Q: What does DFT (r2SCAN) give for Pd₅Pb₂ in P4/mmm?
A: The theoretical bandgap is 0.00 eV.

Task: estimate the GW (G0W0 from r2SCAN) result for wurtzite InP in P63mc (start: r²SCAN).
Answer: theoretical bandgap 1.71 eV
Experiment gives InP (P63mc) a band gap of 1.42 eV (nanostructure, 300 K, photoluminescence).

Task: estimate the G0W0 with spin-orbit coupling result for Li₂TaNbO₆ in R3.
Answer: theoretical bandgap 5.42 eV

Task: estimate the DFT (r2SCAN) result for CaB₄O₇ (calcium tetraborate) in Pmn2₁.
Answer: theoretical bandgap 7.11 eV

Task: estimate the hybrid DFT (HSE06) result for In₈Se in I4/mmm.
Answer: theoretical bandgap 0.00 eV

Task: estimate the DFT (r2SCAN) result for TaFe₂B₂ in I4/mmm.
Answer: theoretical bandgap 0.00 eV

Task: estimate the DFT (r2SCAN) result for PdCu₃Ga₈ in P4/mmm.
Answer: theoretical bandgap 0.00 eV

Q: What does hybrid DFT (HSE06) give for PrB₂O₄Cl in P1̄ (remark: 4f levels left out)?
A: The theoretical bandgap is 6.57 eV.